First-principles data

Task: estimate the r2SCAN+rVV10 result for Cd<sub>4</sub>Bi<sub>2</sub>O (space group I4/mmm).
Answer: density of states within about 0.2 eV of the Fermi level 0.257 states/eV per atom

In experiments on unstrained HfSiO4 (I41/amd), the volume is 10.73 Å³/atom (diffraction).
Q: What does PBEsol give for HfSiO4 (space group I41/amd) (-3% uniaxial strain along [110])?
A: The volume is 10.7 Å³ per atom.

Q: What does PET-OMAD-S (machine-learned potential) give for SrO (space group P63/mmc) (on the lattice of BaO)?
A: The lowest optical phonon at the zone centre (negative if imaginary) is -82.63 cm⁻¹.

Q: What does PBEsol give for SrCdAg<sub>5</sub> (space group I-4m2) (remark: doubtful)?
A: The density of states within about 0.2 eV of the Fermi level is 0.412 states/eV per atom.

Q: What does r²SCAN give for Rb<sub>2</sub>NbSeBr<sub>3</sub>Cl<sub>2</sub> (space group Fmm2)?
A: The calculated band gap is 1.52 eV.

Q: What does r²SCAN give for Co<sub>2</sub>NiAl (space group P4/mmm) (P = 6 GPa)?
A: The change in volume is -2.933 %.

Q: What does r²SCAN give for V<sub>4</sub>NbB<sub>4</sub> (space group I4/m)?
A: The density is 5.641 g/cm³, the mean distance to the nearest neighbour is 2.115 Å, the lattice constant a is 6.897 Å, the lattice constant c is 4.207 Å and the mean distance from the B site to its 6 nearest neighbours is 2.140 Å.

Q: What does HSE06 give for rhodium aluminide (space group R-3m)?
A: The density of states within about 0.4 eV of the Fermi level is 0.217 states/eV per atom.

In experiments on PbS0.5Se0.5 (alloy, Fm-3m) at ambient pressure, the band gap is 0.33 eV (300 K).
Q: What does HSE03 give for ordered PbS<sub>0.5</sub>Se<sub>0.5</sub> (space group I4<sub>1</sub>/amd) (P = 2 GPa)?
A: The calculated smallest direct gap is 0.545 eV.

Task: estimate the HSE06 result for Ta10AgAu (space group C2/m).
Answer: density of states within about 0.4 eV of the Fermi level 0.737 states/eV per atom and highest zone-centre vibration of the computed cell 181.8 cm⁻¹

Q: What does OFR2 give for ordered Mg<sub>0.5</sub>Zn<sub>0.5</sub>Te (space group Pmc2<sub>1</sub>) (biaxial ε<sub>∥</sub> = +2.4%, (100) plane)?
A: The volume is 31.2 Å³ per atom.

Task: estimate the r²SCAN result for SrIrFeGe2 (space group I-4m2).
Answer: density 8.460 g/cm³, mean distance to the nearest neighbour 2.623 Å and mean distance from Ir to its 4 nearest neighbours 2.463 Å

Task: estimate the r2SCAN+D4 result for In<sub>2</sub>GaAlAs<sub>4</sub> (space group P3m1) (lattice parameters set to In<sub>2</sub>GaAlP<sub>4</sub> values).
Answer: calculated band gap 0.67 eV

Q: What does optPBE-vdW give for Ti<sub>3</sub>AuAl<sub>2</sub> (space group P4/mmm)?
A: The lowest optical phonon at the zone centre (negative if imaginary) is 84.21 cm⁻¹.

Q: What does PBEsol give for Au<sub>3</sub>ZnGa<sub>2</sub> (space group P4/mmm) (lattice parameters set to Ir<sub>3</sub>ZnGa<sub>2</sub> values)?
A: The resistivity times mean free path, ρλ (along c) is 11.41 10⁻¹⁶ Ω m².

Task: estimate the PBEsol+DMFT result for ordered W<sub>0.5</sub>Mo<sub>0.5</sub>Pt (space group I4/mmm) (lattice parameters set to WMoRh<sub>2</sub> values).
Answer: largest lasting moment of a d shell in the paramagnet 0.153 μB, largest instantaneous moment of a d shell 1.743 μB and mass enhancement of the quasiparticles 1.075